First-principles data

* MnMg4O5 (I4/mmm, tetragonal): rigid-ion Morse (force field) average volume per atom 9.8 Å³/atom
* AlNiLiF6 (P321, trigonal): PBE+U E_form -3.23 eV/atom
* Bi4Se3Te3 (Pm, monoclinic), under biaxial strain of +1% in the (001) plane: HSE06 (remark: doubtful: the k-points may have missed a band edge, or a crossing of bands) calculated E_gap 1.09 eV
* Hf2Ti3TaN6 (Cm): PBEsol average volume per atom 10.3 Å³/atom
* InSc2Y2N5 (R3m, rhombohedral): PBEsol hole eff. mass (directional harmonic avg.) 0.414 m_e
* SnNiAg2 (P4/nmm, tetragonal): optB86b-vdW density of states N(E) averaged over approximately E_F ± 0.2 eV 0.439 states/eV per atom
* GeSiO4 (Cmmm): WC (remark: without LO-TO splitting) highest-frequency Γ mode without LO–TO splitting 869 cm⁻¹
* MoWS2Te2 (P-6m2, hexagonal), +0.5% axial strain in the [0001] direction: PET-OMAD-S+D3(BJ) (machine-learned potential) lowest optical phonon frequency at Γ (imaginary shown as negative) 35.37 cm⁻¹
* Al4LiAu (Cccm, orthorhombic): PET-OMat-S (machine-learned potential) average volume per atom 16.5 Å³/atom
* tungsten mononitride (P6_3/mmc, hexagonal): SevenNet-0 (machine-learned potential) Hill shear modulus 131.8 GPa, E_Hill 356.4 GPa, relative energy vs. the wurtzite polymorph -38.51 meV/atom; vs observed: WN (phase not stated): Young's modulus = 390 GPa (single crystal)
* Au5Sr (P6/mmm, hexagonal), -0.75% axial strain in the [0001] direction: WC density of states N(E) averaged over approximately E_F ± 0.2 eV 0.367 states/eV per atom
* Al3AsSb2 (P3m1, trigonal): MACE-MPA-0 (machine-learned potential) E_form -0.24 eV/atom
* CdMnSeTe (R3m), +1% uniaxial strain along [0001]: PBEsol (remark: not the ground state) average transverse strain -0.299 %
* paraelectric LiNbO3 (R-3c): PBE average volume per atom 11.0 Å³/atom; vs observed: volume = 10.29 Å³/atom (diffraction)
* AlInSb2 (P-4m2, tetragonal), under biaxial strain of -0.75% in the (001) plane: PBE (remark: without LO-TO splitting) highest-frequency Γ mode without LO–TO splitting 305 cm⁻¹
* monoclinic hafnium oxide (P2_1/c, monoclinic), under biaxial strain of -1.5% in the (001) plane: PBEsol strain energy 7.348 meV/atom, mean in-plane stress σ_∥ (positive = tensile) -6.814 GPa
* ZrPb2GeO6 (Amm2, orthorhombic), under biaxial strain of -3.6% in the (100) plane, other dimensions fixed: PBEsol (remark: without LO-TO splitting) highest-frequency Γ mode without LO–TO splitting 797 cm⁻¹
* hexagonal diamond silicon (P6_3/mmc, hexagonal), under biaxial strain of +3.6% in the (0001) plane: r²SCAN strain energy 36.62 meV/atom, mean in-plane stress σ_∥ (positive = tensile) 7.590 GPa
* AlB2-type HfB2 (P6/mmm), +3% uniaxial strain along [0001], other dimensions held: PET-OMat-S (machine-learned potential) lowest optical phonon frequency at Γ (imaginary shown as negative) 410.9 cm⁻¹
* Ge3SiO8 (R-3, rhombohedral), under biaxial strain of +2.4% in the (0001) plane, other dimensions fixed: PBEsol lowest optical phonon frequency at Γ (imaginary shown as negative) 169.2 cm⁻¹
* LaPt2Si (R-3m): PBE average volume per atom 20.7 Å³/atom
* NiPd4Pt3Si8 (Pm, monoclinic), pressurized to 12 GPa: r²SCAN density of states N(E) averaged over approximately E_F ± 0.4 eV 0.227 states/eV per atom
* KLaHf2S6 (P4/mmm): r²SCAN lowest optical phonon frequency at Γ (imaginary shown as negative) -94.48 cm⁻¹
* VTaC2 (P-6m2, hexagonal), cell parameters taken from TaNbC2: PBE ⟨d_NN⟩ 2.218 Å, ⟨d⟩ from the V site to its 6 NNs 2.196 Å